Q: What does DFT-HSE06 give for ordered PbS0.25Se0.25Te0.5 [Cmmm]?
A: The volume is 31.5 Å³/atom.

Task: estimate the PET-OMat-S (machine-learned potential) result for K$_{2}$In$_{2}$S$_{3}$Te [C2, #5] (-1% biaxial strain in the (010) plane).
Answer: volume 33.0 Å³/atom

Q: What does rVV10 give for C6H6AlIO2 [P-1]?
A: The volume is 12.2 Å³/atom.

Q: What does DFT-r2SCAN give for Be$_{2}$Si$_{2}$P$_{3}$As [C2, #5]?
A: The volume is 17.2 Å³/atom.

Q: What does PET-OMAD-S (machine-learned potential) give for AgBiSiSe$_{4}$ [C2, #5] (I-4 order)?
A: The volume is 26.4 Å³/atom.

Task: estimate the DFT-HSE06 result for 3R-LaCuO$_{2}$ (-1.5% biaxial strain in the (11-20) plane).
Answer: volume 17.8 Å³/atom
Measurements on unstrained LaCuO2 (R-3m) find a volume of 18.10 Å³/atom (diffraction).

Q: What does DFT-r2SCAN give for Ti$_{2}$ZrCo$_{3}$ [P4/mmm, #123]?
A: The volume is 13.8 Å³/atom.

Q: What does r²SCAN0 give for Fr$_{3}$RbCu$_{4}$ [Pmmm, #47] (-0.5% biaxial strain in the (001) plane)?
A: The volume is 42.0 Å³/atom.

Q: What does DFT-r2SCAN give for RuAsP [P2/m]?
A: The volume is 15.7 Å³/atom.

Task: estimate the DFT-PBEsol result for BaBi$_{2}$Sc$_{2}$Se$_{7}$ [R32, #155].
Answer: volume 40.6 Å³/atom

Q: What does PET-OMAD-S (machine-learned potential) give for AgIn$_{2}$F$_{7}$ [R$\bar{3}$m, #166] (-1.5% uniaxial strain along [0001])?
A: The volume is 13.2 Å³/atom.

Q: What does N12 give for AgRu$_{7}$ [Fm$\bar{3}$m, #225]?
A: The volume is 13.8 Å³/atom.

Task: estimate the SevenNet-l3i5 (machine-learned potential) result for CrPd$_{3}$Rh$_{5}$ [Imm2, #44].
Answer: volume 14.5 Å³/atom

Q: What does PET-OMat-S (machine-learned potential) give for γ-MgH2 [Pbcn]?
A: The volume is 10.0 Å³/atom.
As measured, MgH2 (P42/mnm) has a volume of 10.27 Å³/atom (diffraction).

Q: What does SevenNet-0 (machine-learned potential) give for MgZn4Se2Te3 [R3m]?
A: The volume is 28.0 Å³/atom.

Q: What does DFT-HSE06 give for SbIn$_{3}$S$_{4}$Te$_{2}$ [Cm, #8]?
A: The volume is 33.2 Å³/atom.

Q: What does DFT-PBEsol give for MgCdHg$_{4}$P$_{4}$ [C2/m, #12]?
A: The volume is 21.0 Å³/atom.

Task: estimate the DFT-PBEsol result for Hf$_{2}$LiNi$_{3}$Al$_{2}$ [P3m1, #156].
Answer: volume 14.4 Å³/atom

Task: estimate the DFT-HSE06 result for Ta$_{8}$In [I4/mmm, #139].
Answer: volume 18.5 Å³/atom

Q: What does HSE06+D3 give for In$_{5}$GaSe$_{6}$ [Cm, #8] (+1% biaxial strain in the (001) plane)?
A: The volume is 29.6 Å³/atom.

Task: estimate the DFT-PBEsol result for Ga$_{3}$Cu$_{3}$SeS$_{5}$ [P31m, #157].
Answer: volume 17.1 Å³/atom

Task: estimate the DFT-r2SCAN result for Pb$_{5}$Ge$_{2}$Sn$_{3}$ [Imm2, #44] (+2% biaxial strain in the (010) plane).
Answer: volume 36.7 Å³/atom

Q: What does HSEsol give for D019 WCo$_{3}$ [P6$_{3}$/mmc, #194] (remark: doubtful)?
A: The volume is 11.2 Å³/atom.
As measured, WCo3 (P63/mmc) has a volume of 11.69 Å³/atom (diffraction).

Q: What does DFT-PBEsol give for CoPt$_{4}$Ni$_{8}$ [C2/m, #12]?
A: The volume is 12.0 Å³/atom.